La2SnAs [R-3m, rhombohedral] by r²SCAN -> volume 32.5 Å³/atom
Mg2(BO3)F [Pnma, orthorhombic] by r²SCAN -> volume 9.6 Å³/atom [experiment: volume = 9.69 Å³/atom (diffraction)]
Y2CS [P63/mmc, hexagonal] by HSE06 -> volume 19.1 Å³/atom
Nb5Bi [Cmmm, orthorhombic] by r²SCAN -> volume 19.0 Å³/atom